Zr2PtCu in P4/mmm
functional: SevenNet-l3i5 (machine-learned potential)
lowest zone-center optical phonon frequency (negative if imaginary): 46.90 1/cm

YGaN2 in P3m1, trigonal, under biaxial strain of -2.4% in the (0001) plane
functional: PBEsol
atomic volume: 14.3 Å3/atom

MnVC2 in P-6m2, -2% uniaxial strain along [0001]
functional: MACE-MPA-0 (machine-learned potential)
atomic volume: 8.6 Å3/atom

CaFCl in P4/nmm, -1.5% biaxial strain in the (001) plane
functional: optB88-vdW
electron effective mass m*: 0.76 m₀

double perovskite Sr2NiMoO6 in I4/m, tetragonal, +3% uniaxial deformation along [100]
functional: HSE06
total magnetic moment per atom: 0.20 μB/atom

L21 VCo2Al
functional: WC
total magnetic moment per atom: 0.50 μB/atom
lab value: saturation moment per atom = 0.4875 μB

MnBi2Te4 in R-3m, rhombohedral, -1.5% uniaxial deformation along [11-20]
functional: PBE+D3(BJ)
lattice parameter c: 40.58 Å
theoretical density: 7.697 g cm⁻³
mean nearest-neighbour distance: 2.964 Å
minimum first-shell distance around Te: 2.872 Å
largest Te–ligand distance in the first coordination shell: 3.043 Å
mean ε_trans: 0.482 %
lab value: unstrained MnBi2Te4 (R-3m): a = 4.331, c = 40.915 Å (powder X-ray diffraction refinement)

PbFCl-type LaOI
functional: PET-OMat-S+D3(BJ) (machine-learned potential)
remark: doubtful: it relaxed to a cell whose proportions differ from the given one's by over 8%
elastic tensor component C44: 13.33 GPa
Poisson's ratio from the Hill-averaged bulk and shear moduli: 0.218